DFT results

Co3F12MnRb2 in R-3m, #166; r²SCAN; largest spin moment on one atom: 3.300 μB
ScZn2 in I41/amd, #141; LDA (remark: doubtful: it includes the strain energy of another functional's geometry); formation energy: -0.25 eV/atom
Nb4OP2 in P-6m2, #187, at 4 GPa; optB88-vdW; density of states within about 0.2 eV of the Fermi level: 0.481 states/eV per atom
ordered PbTi0.5Hf0.5O3 in P4/mmm, #123, at 4 GPa; PBE (remark: doubtful); electron effective mass: 0.73 m_e
ordered Ba0.5Ca0.5ZrO3 in Cmmm, #65; LDA (VWN) (remark: doubtful: it includes the strain energy of another functional's geometry); energy relative to the P4/mmm (form 1) structure: -32.59 meV/atom
BaBr2 in Fm-3m, #225, in the unit cell of BaCl2; GW (G0W0 from PBE); calculated band gap: 6.90 eV
hcp Au in P63/mmc, #194, relaxed from hcp; PBEsol (remark: doubtful); energy relative to the fcc structure: 3.45 meV/atom
AgCLiO3 in P1, #1, ordered P1 structure with 50% unlike-atom pairs; PBE+D3 (remark: doubtful: it includes the strain energy of another functional's geometry); formation energy: -1.31 eV/atom
CuO in P42/mmc, #131; PBE (remark: without LO-TO splitting); highest zone-center phonon: 517 cm-1 [experimental value: CuO (monoclinic tenorite, C2/c): highest zone-centre phonon 633.5 cm⁻¹ (powder, in situ Raman)]
CsCl-type AlPd, +1% biaxial strain parallel to (110), zero out-of-plane strain; MACE-MPA-0 (machine-learned potential) (remark: without LO-TO splitting); highest zone-center phonon: 201 cm-1
CdS in P63mc, #186; r²SCAN; density: 4.700 g/cm³; mean distance to the nearest neighbour: 2.549 Å; lattice constant a: 4.167 Å; lattice constant c: 13.58 Å; mean distance from the Cd site to its 4 nearest neighbours: 2.550 Å [experimental value: CdS (greenockite, P63mc): density 4.9 g/cm³ (298 K)]
Si5Sn in P3m1, #156, in the unit cell of GeSi5; r²SCAN; mean distance to the nearest neighbour: 2.323 Å; mean distance from the Sn site to its 4 nearest neighbours: 2.465 Å
InS, two-dimensional structure, +3.2% in-plane uniaxial strain perpendicular to the shortest lattice vector, other dimensions fixed; PBEsol; calculated smallest direct gap: 1.712 eV
O6Pb2TaTi in Fm-3m, #225, at 4 GPa; r²SCAN; volume: 12.6 Å³/atom
NiPt2Si6 in P-3m1, #164; PET-OMat-S (machine-learned potential); elastic constant C11: 151.8 GPa; elastic constant C12: 126.7 GPa; elastic constant C13: 141.6 GPa; elastic constant C33: 160.4 GPa; elastic constant C44: -9.04 GPa
In4TeSe2S in P3m1; PBE+D3 (remark: doubtful: the gap is so narrow that the bands may be crossed or inverted); calculated band gap: 0.08 eV
ordered Zr0.25Hf0.75O2 in Cmmm, #65; PBEsol; calculated band gap: 3.76 eV
Ca2FN in P-3m1, #164; PET-MAD-S 1.6+D3(BJ) (machine-learned potential); volume: 15.3 Å³/atom
BiCo2Ti in Fm-3m, #225; r²SCAN (remark: doubtful: the cell is unstable against strain in DFT); longitudinal speed of sound in a polycrystal: 4.538 km/s; transverse speed of sound in a polycrystal: 2.326 km/s; elastic Debye temperature: 314.2 K
AuInNiZr2 in Cmmm, #65, under +1.2% shear between [001] and [010]; PBE; density of states within about 0.2 eV of the Fermi level: 0.586 states/eV per atom
MgRuP2 in R3m; PW91 (remark: doubtful: it includes the strain energy of another functional's geometry); formation energy: -0.15 eV/atom
InPd in P-6m2, #187; r²SCAN; density of states within about 0.2 eV of the Fermi level: 0.424 states/eV per atom; mean Fermi velocity: 7.851 10⁵ m/s
ordered AlAs0.25Sb0.75 in P-43m, #215; r²SCAN; formation energy: -0.34 eV/atom
alpha-OSn, P4/nmm starting geometry; LDA (remark: doubtful: it includes the strain energy of another functional's geometry); formation energy: -1.54 eV/atom [experimental value: formation enthalpy -285.8 kJ/mol, or -1.481 eV/atom (298 K)]
BaPb in Cmcm, #63, (001)-plane biaxial strain: -1.6%; PBEsol; longest distance from Pb to its first shell of neighbours: 3.112 Å; strain normal to the (001) plane: 1.077 %
Y2Ni12As7 in P-6; PBE; formation energy: -0.54 eV/atom
MnO6SnSr2 in P-3m1, #164; PBEsol (remark: not the ground state; doubtful); electron effective mass: 1.32 m_e
ordered TiSi0.5Ge1.5 in P3m1, #156; LDA; density of states within about 0.2 eV of the Fermi level: 0.453 states/eV per atom
Co5Cu in P-3m1; RPBE; magnetic moment: 1.37 μB/atom
Au4MnO4 in I-42m, #121, uniaxially strained by +1.5% along [001]; PBE; magnetic moment: 0.08 μB/atom
wurtzite AsGa, in the unit cell of AlAs; PBEsol; bulk modulus: 65 GPa [experimental value: unstrained AsGa (F-43m): bulk modulus 75.5 GPa (300 K, adiabatic)]
cubic BiLi3, (001)-plane biaxial strain: +1.2%; GW (G0W0 from PBE); calculated band gap: 0.85 eV [experimental value: unstrained BiLi3 (Fm-3m): band gap 0.7 eV (thermal gap)]